Computed values

## Sr2Si [No. 62]
PBEsol results
a-axis lattice constant: 7.962 Å
b: 5.087 Å
c-axis lattice parameter: 9.475 Å
D_calc: 3.519 g/cc
mean nearest-neighbour distance: 3.163 Å
shortest interatomic distance: 3.131 Å
lab value: a = 8.11, b = 5.15, c = 9.54 Å (diffraction, on the paper's own axes)

## ordered AlAs0.5Sb0.5 [No. 156]
r2SCAN results
a-axis lattice constant: 4.179 Å
c-axis lattice parameter: 20.70 Å

## (0 0 1)-oriented CdCl2 surface [No. 58], film 9.7 angstroms in thickness
PBEsol results
valence band maximum below the vacuum level: 7.34 eV

## (11-20)-oriented 2H-Si0.5Ge0.5 surface, 7.8 Å thick hydrogen-passivated film
HSE06 results
calculated energy gap: 2.36 eV
lab value: Si0.5Ge0.5 (alloy, amorphous): optical gap = 1.43 eV (film, hydrogenated a-Si,Ge:H, about 50 at.% Ge, magnetron sputtered, Tauc plot)

## (1 1 0)-oriented antifluorite Li2O surface, film 11.5 angstroms in thickness
PW91 results
conduction band minimum below the vacuum level: 1.47 eV

## K2O6BrCl [No. 160]
PBEsol results
Voigt–Reuss–Hill shear modulus: 11.00 GPa
modulus of elasticity (Hill average): 27.06 GPa
elastic tensor component C11: 39.90 GPa
elastic tensor component C12: 12.80 GPa
elastic tensor component C13: 11.02 GPa
elastic tensor component C33: 16.34 GPa

## CuIn4 [Ccce], (110) surface, 8.2 Å film
LDA results
remark: doubtful: it includes the strain energy of another functional's geometry
γ_surf: 0.70 J/m2

## ordered Ga0.5Al0.5N [No. 156], neutral Al_{i}, 32-atom supercell at +2% equibiaxial strain parallel to (0001), pure elements as reservoirs
PBE results
energy of formation: 6.93 eV

## Ni2P [No. 189]
PBEsol results
mean density of states in a window of roughly ±0.2 eV centred on E_F: 0.598 states/eV per atom

## RbAlGeO4 [No. 173]
MACE-MPA-0 (machine-learned potential) results
elastic tensor component C44: 29.70 GPa
ν (Hill average): 0.256
longitudinal acoustic velocity (polycrystalline average): 5.383 km s⁻¹
transverse sound velocity v_t of the polycrystalline aggregate: 3.081 km s⁻¹
Debye temperature Θ_D from the average sound velocity: 398.6 K

## NbMoSSe3 [P3m1]
r2SCAN results
remark: doubtful
mean density of states in a window of roughly ±0.4 eV centred on E_F: 0.391 states/eV per atom

## zincblende InAs [No. 216]
PBE results
remark: doubtful: the k-mesh, or the interpolation on it, may be too coarse
Voigt–Reuss–Hill shear modulus: 18.84 GPa
modulus of elasticity (Hill average): 50.05 GPa
elastic tensor component C11: 66.38 GPa
elastic tensor component C12: 39.71 GPa
elastic tensor component C44: 23.75 GPa
ν (Hill average): 0.328
lab value: shear modulus = 28 GPa, Young's modulus = 74 GPa, C11 = 83.29 GPa, C12 = 45.26 GPa (zinc blende, 300 K), C44 = 39.6 GPa, Poisson's ratio = 0.282 (isotropic average of measured elastic constants)

## ordered Hf0.5Ti0.5Si2 [No. 22]
r2SCAN results
mean atomic volume: 15.0 Å^3/atom

## Si2CGe [No. 8], neutral V_{C} (site 2 of 3), 36-atom host supercell
PBEsol results
mean density of states in a window of roughly ±0.4 eV centred on E_F: 0.175 states/eV per atom

## WMoSSe3 [No. 156], neutral Mo_{i}, 24-atom host supercell
LDA results
remark: doubtful: the cells may differ in a second way, such as a distortion that only some of them made, so their differences needn't come from the stated change
calculated HOMO-LUMO gap: 0.000 eV

## Nb2InC MAX phase, N_{C}, 1/8 substitution
r2SCAN results
substitution energy E_sub: -0.65 eV